Calculated properties

| Formula | Space group | Case | Theory | Remark | Result | experiment |
|---|---|---|---|---|---|---|
| VS3 | C2/m | - | r²SCAN | - | formation energy -0.65 eV/atom | - |
| CdIn4Sb4S | R3m | - | r2SCAN+rVV10 | - | volume 32.9 Å³/atom | - |
| cubic BaPbO3 | Pm-3m | - | r2SCAN+rVV10 | - | density 8.34 g/cm³; energy above competing phases 19 meV/atom; cohesive energy 4.75 eV/atom; states at Fermi level 0.09 per eV per atom | density = 8.3 g/cm³ (perovskite) |
| CsCuCdTe2 | I-4m2 | - | r²SCAN | - | density 5.77 g/cm³; energy above competing phases 52 meV/atom; cohesive energy 2.69 eV/atom | - |
| SrCdSn2O6 | R3 | - | HSE | - | calculated least direct gap 3.38 eV | - |
| Tl3AgI4 | I-43m | - | HSE | - | calculated band gap 2.37 eV | - |
| CaRh3B2 | P6/mmm | - | r²SCAN | - | volume 13.0 Å³/atom | volume = 12.98 Å³/atom (diffraction) |
| K2Zn(N3)4 | P-4 | - | HSE06, on the structure from r2SCAN, of the electrons alone, at long wavelengths | - | birefringence in HSE06 0.154; refractive index in HSE06 1.427 | - |
| TlGeBr3 | R-3 | - | r²SCAN | - | volume 37.6 Å³/atom | - |
| SrCa8P | P-3m1 | wavelength: 532, thickness: 10 | PBEsol, from the optical spectrum | - | plasma energy of the free electrons 2.40 eV | - |
| BiSI | Pmmn | - | r²SCAN | - | mean electron effective mass 0.24 m_e | - |
| Li2MoO4 | I-4 | - | HSE | - | calculated band gap 5.81 eV | - |
| Mo3Si2 | P4/mbm | - | r²SCAN | - | share of sunlight that a flat surface absorbs 38 %; plasmonic quality −ε1/ε2 at 633 nm 0.28; reflectance at 633 nm 61 %; contrast of the reflectance between polarisations at 633 nm 3 points; ratio of the second-greatest to the greatest of the three principal plasma energies 1 | - |
| Na2O2 | Cmce | - | r2SCAN+rVV10 | - | formation energy -1.22 eV/atom | Na2O2 (hexagonal, P-62m): formation enthalpy = -513.2 kJ/mol, or -1.33 eV/atom (298 K) |
| Be(BF4)F | P2_1 | - | r2SCAN+rVV10 | - | static dielectric constant 3.5 | - |
| TlPbLaCl6 | P-6 | - | HSE | - | calculated band gap 4.15 eV | - |
| ZrSnTe4 | Cmc2_1 | - | r2SCAN+rVV10 | - | formation energy -0.64 eV/atom | - |
| Cu2TlGa5 | P4/nmm | - | r²SCAN | - | density 7.68 g/cm³; energy above competing phases 43 meV/atom; cohesive energy 3.04 eV/atom; states at Fermi level 0.33 per eV per atom | - |
| Sr2Y5As5 | I4/mmm | - | r2SCAN+rVV10 | - | net magnetic moment 0.05 μB/atom | - |
| TlPb2Nb3O10 | Pmc21 | - | G0W0 with the Bethe-Salpeter equation (from r2SCAN) | estimated for the indirect exciton, with the direct one at 3.34 eV | calculated optical gap by G0W0 and the Bethe-Salpeter equation 2.76 eV | - |
| BiCuOS | P4/nmm | - | HSE | - | net magnetic moment 0.00 μB/atom | - |
| Ho2ThMgAs4 | P4/mmm | - | GGA-PBEsol | - | volume 24.1 Å³/atom | - |
| TmRh2P2 | P-3m1 | - | r²SCAN | 4f moments left out | net magnetic moment 0.00 μB/atom | - |
| KIn(CO3)2 | R-3 | - | HSE | - | volume 13.4 Å³/atom | - |
| 1T-HfS2 | - | - | r2SCAN+rVV10 | - | lowest optical vibration 158 cm⁻¹; highest vibration at Γ, with the longitudinal shift 335 cm⁻¹ | - |
| Pb2SnBr6 | I4/mmm | - | r2SCAN+rVV10 | - | formation energy -0.92 eV/atom | - |
| Tl2NiMnO6 | R3 | - | r2SCAN+U, averaged at 300 K | - | mean hole mass 1.57 mₑ | - |
| NaInTe2 | R-3m | - | r2SCAN, of the electrons alone, at long wavelengths | - | birefringence 0.578; refractive index 2.958 | - |
| ZnZrN2 | P6_3/mmc | - | r²SCAN | - | density 5.44 g/cm³; energy above competing phases 100 meV/atom | - |
| RbSn2F5 | Imm2 | - | an independent-particle absorption spectrum (r2SCAN+rVV10, shifted to HSE06's gap) | - | electronic permittivity by independent particles 3.22; spread of the onset of absorption between polarisations 0.09 eV; calculated height of the onset of absorption above the band gap 0.06 eV | - |
| ordered Rb0.5Li0.5Cl | P3_121 | - | TASK | - | calculated band gap 8.68 eV | - |
| NH3BH3 | Pmn2_1 | - | r2SCAN+rVV10 | - | formation energy -0.31 eV/atom | - |